DFT results

Within r2SCAN+rVV10, the neutral H interstitial in Rb₂MnS₂ in Ibam (30-atom supercell) (remark: not the ground state) is found to have a cell spin magnetic moment of 29 μ_B and a maximum local spin moment of 4.217 μ_B. A nanosheet of Bi₃SbS₂Te₄ in Cm (thickness 1 layer) was studied in r2SCAN+D3(BJ), where its formation energy per atom equals -0.2 eV/atom. Within HSE, the (112̄0) surface of beta-sodium disulfide (8.9 Å slab) is found to have a calculated smallest direct gap of 2.571 eV. The (110) surface of chalcopyrite silver indium telluride (9.3 Å slab) was studied in HSE06@PBE, where its calculated bandgap equals 1.6 eV. In experiments on bulk AgInTe2 (I-42d), the band gap is 0.93 eV. Within PBE+D3(BJ), a nanosheet of InTe (indium monotelluride) in R3m (thickness 1 layer) is found to have an energy of cleavage of 0.3 J/m². Within PBE0@PBE, a sheet of HfS3 in P21/m (2 layers) is found to have an electron affinity χ of 4.1 eV. A thin (010)-oriented layer of Pd₃P (t ≈ 7 Å, outermost Pd atoms replaced with Au) was studied in r2SCAN+SOC, where its calculated bandgap equals 0.0 eV. Within DFT-LDA, the (010) surface of W₃GeSi₅ in Fmm2 (13.7 Å slab) (remark: doubtful: it includes the strain energy of another functional's geometry) is found to have a surface energy σ of 2.8 J/m². Within PBE+D3(BJ), ZrSeTe in P3̄m1 is found to have a length of lattice vector a of 3.800 Å, a length of lattice vector c of 12.60 Å, a volumetric mass density of 6.278 g/cm³, a mean NN distance of 2.745 Å and a mean layer spacing of 6.298 Å. Within GGA-PBEsol, Co₂Al₅ in P6₃/mmc is found to have a length of lattice vector a of 7.624 Å and a length of lattice vector c of 7.536 Å. In experiments on it, a = 7.656, c = 7.593 Å. NbW₂Si₆ in C2/m was studied in PET-MAD-S 1.6 (machine-learned potential), where its Voigt–Reuss–Hill shear modulus equals 166.0 GPa and its Young's modulus E in the Hill approximation equals 381.9 GPa. Within GGA-PBE, the neutral Li vacancy (next to 4 Au and 4 Li) in Li₂AuGe in F4̄3m (32-atom cell, μi = μi(pure element)) is found to have a defect formation enthalpy ΔHf of 1.1 eV.